Calculated properties

Crystal, Space group, Case, Theory, Remark, Result, observed
monoclinic Ga4PNAs2, Pm, -, TPSS, doubtful: it includes the strain energy of another functional's geometry, energy of mixing from Ga2NAs and Ga2PAs in the Pmc21 structure 49.10 meV/atom, -
orthorhombic Ru3AlTa, Cmcm, -, OFR2, -, formation energy -0.39 eV per atom, -
monoclinic magnesium metastannate, C2/m, -, optB86b-vdW, doubtful: it includes the strain energy of another functional's geometry, formation energy -2.25 eV per atom, -
tetragonal Mn3Nb2Sc, P4/mmm, pressurized to 8 GPa, HSE06, -, calculated band gap 0.00 eV, -
monoclinic AlGaS2Se, Cm, +1% biaxial strain parallel to (100), HSE12, -, volume 23.6 Å³ per atom, -
triclinic nickel orthovanadate, P-1, -, GGA-PBEsol, without LO-TO splitting, highest zone-center phonon frequency 893 cm⁻¹, "Ni3V2O8 (orthorhombic Kagome-staircase, Cmce): highest zone-centre phonon 885 cm⁻¹ (powder, 300 K, FTIR transmission)"
rhombohedral LuLaCdSiO6, R3, -, WC, -, volume 11.9 Å³ per atom, -
trigonal In3P2As, P3m1, -, B3PW91, -, calculated band gap 1.18 eV, -
Hf4AlPb, I422, -, HSE06, -, lowest optical phonon at the zone centre (negative if imaginary) 56.79 cm⁻¹, -
YScAlN3, P3m1, -, mBJ, -, calculated smallest direct gap 2.372 eV, -
orthorhombic barium peroxide, Immm, -, optB88-vdW, -, volume 19.0 Å³ per atom, BaO2 (I4/mmm): volume 16.33 Å³/atom (diffraction)
cubic double perovskite barium zinc tungstate, -, +2.4% biaxial strain parallel to (110), r²SCAN, -, volume 13.8 Å³ per atom, unstrained Ba2ZnWO6 (Fm-3m): volume 13.37 Å³/atom (diffraction)
Be2SnSiAs4, I-4, -1.6% biaxial strain in the (110) plane, vdW-DF-cx, -, calculated smallest direct gap 0.773 eV, -
Ni3Sn, I4/mmm, -2% biaxial strain in the (110) plane, r²SCAN, -, lowest optical phonon at the zone centre (negative if imaginary) 166.7 cm⁻¹, -
orthorhombic Pb3CdS2Se2, Pmm2, -, PET-OMAD-S (machine-learned potential), -, lowest optical phonon at the zone centre (negative if imaginary) 26.22 cm⁻¹, -
orthorhombic zirconium monogermanide, Cmcm, -, PET-OMat-S (machine-learned potential), -, volume 19.1 Å³ per atom, -